We ran LDA on P on a lattice site (PSi) in Si-I (6.25% P) and found that its calculated gap between filled and empty levels is 0.000 eV.
We ran r²SCAN on L12 Pd3Fe and found that its calculated band gap is 0.00 eV. As measured, it has a band gap of 0 eV (a metal, no gap).
When a (010)-oriented surface of ordered AlP0.4As0.6 (space group Cm) (7.9 Å film) is calculated with GGA-PBEsol, the mean distance to the nearest neighbour is 2.374 Å, the distance between the film's outermost nuclei is 6.531 Å and the shortest distance between two atoms is 2.331 Å.
When Ga on the Zn site (GaZn) in CaZn2Sb2 (space group P-3m1) (1 in 12) is calculated with GGA-PBE, the density of states within about 0.4 eV of the Fermi level is 0.135 states/eV per atom.
When a (101)-oriented surface of RuNiSi4 (space group P4/mmm) (12.8 Å film) is calculated with GGA-PBE, the calculated band gap is 0.00 eV.
We ran PBE+D3(BJ) on Zn substituting for Ga (next to 1 Ga and 3 Se) in Ga2SeS (space group P-6m2) (1 in 16) and found that its substitution energy is 0.97 eV.
We ran r²SCAN on YSc4Al2N7 (space group Cm) (remark: doubtful: this method may have relaxed the cell to another structure than the given one) and found that its volume is 11.3 Å³/atom.
We ran PBEsol+D3 on a (001)-oriented surface of ordered Ge0.5Si0.5O2 (space group P21/c) (7.1 Å film) and found that its ionization energy is 7.01 eV.
We ran r2SCAN+rVV10 on YbSi (space group Cmcm) and found that its density of states within about 0.2 eV of the Fermi level is 0.329 states/eV per atom and its mean Fermi velocity is 3.853 10⁵ m/s.
When a two-dimensional crystal of SnGeS2Se2 (space group Pm) (3 layers) is calculated with PBE0@PBE, the calculated band gap is 1.36 eV.
When a neutral vacant O site (VO) (site 1 of 2) in ordered Mg0.5Zn0.5O (space group Pmc21) (32-atom cell) is calculated with GGA-PBE, the calculated widest gap near the Fermi level is 2.166 eV and the calculated gap between filled and empty levels is 2.166 eV. As measured, Mg0.5Zn0.5O (alloy, P63mc) has a band gap of 4.5 eV (film).
When As on the O site (AsO) in SiGeN2O (space group P21) (25% As) is calculated with r²SCAN, the lattice constant a is 5.546 Å, the lattice constant b is 4.963 Å, the lattice constant c is 5.561 Å, the mean distance from the doped site to its 2 nearest neighbours is 2.337 Å and the change in volume per atom is 4.295 %.
When a neutral C-on-Si antisite (CSi) (site 1 of 2) in Ge5Si2C (space group P3m1) (32-atom cell, from the pure elements) is calculated with PET-OMat-S (machine-learned potential), the formation energy is 1.65 eV.
We ran GGA-PBEsol on ordered In0.5Al0.5P (space group I-4m2) and found that its calculated widest gap near the Fermi level is 1.174 eV and its calculated gap between filled and empty levels is 1.174 eV. Experimentally, In0.5Al0.5P (alloy, F-43m) has a smallest direct gap of 2.61 eV (film, 6e+17 carriers per cm³, p-type cladding layer in laser structure, photoreflectance).
We ran LDA on the (001) surface of MnAu2 (space group I4/mmm) (4.3 Å film) and found that its density of states within about 0.2 eV of the Fermi level is 0.481 states/eV per atom, its spin polarisation near the Fermi level is -35.90 % and its largest spin moment on one atom is 3.973 μB.
We ran GGA-PBE on a (11-20)-oriented surface of TiNb2MoN4 (space group P-6m2) (7.3 Å film) and found that its density of states within about 0.2 eV of the Fermi level is 0.697 states/eV per atom.
We ran LDA on Ni2GeSi (space group P21/m) and found that its density of states within about 0.2 eV of the Fermi level is 0.262 states/eV per atom.
We ran GGA-PBE on the (001) surface of Fe2Co (space group Fmmm) (6.0 Å film) and found that its mean distance to the nearest neighbour is 2.426 Å, its distance between the film's outermost nuclei is 3.939 Å and its shortest distance between two atoms is 2.426 Å.
When the (100) surface of LaAuSb2 (space group P4/nmm) (4.4 Å film) is calculated with LDA, the surface energy is 0.91 J/m2.
When Cu on the Cd site (CuCd) (site 1 of 2) in MgCd2Zn2O5 (space group R3m) (1 in 6) is calculated with GGA-PBE, the net spin moment of the cell is 1.008 μB and the largest spin moment on one atom is 0.547 μB.
We ran r²SCAN on Ga substituting for Sn in SnSi3C4 (space group P-43m) (1 in 8) (remark: doubtful) and found that its net spin moment of the cell is 1 μB.
When a (110)-oriented surface of BC2N (space group P2221) (5.1 Å film) is calculated with MS2 (remark: doubtful: it includes the strain energy of another functional's geometry), the surface energy is 2.29 J/m2.
We ran LDA on a (010)-oriented surface of ordered W0.5Mo0.5Si2 (space group Cmmm) (3.9 Å film) (remark: doubtful: it includes the strain energy of another functional's geometry) and found that its surface energy is 2.65 J/m2.
When a (110)-oriented surface of chalcopyrite ZnGeP2 (7.7 Å film) is calculated with PBE0@PBE, the electron affinity is 4.13 eV. In experiments on ZnGeP2 (I-42d), the electron affinity is 3.58 eV.